AM05 gives NaSmP2S6 (P21/c) an average volume per atom of 22.3 Å³/atom. Experiment gives it a volume of 21.80 Å³/atom (diffraction). BEEF-vdW gives rutile-type nickel fluoride an average volume per atom of 11.9 Å³/atom. Measurements on it find a volume of 11.11 Å³/atom (diffraction). PBE+D3 predicts that AlVTe2O8 (P21/c, #14) has an average volume per atom of 12.9 Å³/atom. In the lab, it shows a volume of 13.05 Å³/atom (298 K, diffraction). r2SCANh gives CuNb3O8 (P21/c, #14) an average volume per atom of 11.6 Å³/atom. In experiments on it, the volume is 11.67 Å³/atom (diffraction). vdW-DF3-opt2 gives bcc cesium an average volume per atom of 104.5 Å³/atom. In the lab, Cs (Im-3m) shows a volume of 111.66 Å³/atom (78 K, diffraction). r2SCAN+D4 predicts that lanthanum tritelluride (LaTe3) (Cmcm, #63) has an average volume per atom of 32.6 Å³/atom. HSEsol predicts that α-boron suboxide has an average volume per atom of 7.2 Å³/atom. Measurements on it find a volume of 7.34 Å³/atom (diffraction). PBE+U gives zircon-type dysprosium vanadate an average volume per atom of 13.6 Å³/atom. Experiment gives it a volume of 13.34 Å³/atom (diffraction). vdW-DF-cx gives hcp titanium an average volume per atom of 16.8 Å³/atom. Experimentally, it has a volume of 17.66 Å³/atom (diffraction). MS2 gives Zn2MoO4(TeO3) (P21, #4) an average volume per atom of 14.1 Å³/atom. Experiment gives it a volume of 14.14 Å³/atom (293 K, diffraction). revPBE predicts that BaY2CuO5 (Pnma) has an average volume per atom of 14.3 Å³/atom. Experiment gives it a volume of 13.67 Å³/atom (diffraction). rev-vdW-DF2 predicts that columbite nickel niobate has an average volume per atom of 11.1 Å³/atom. When it is measured, the volume is 11.09 Å³/atom (diffraction).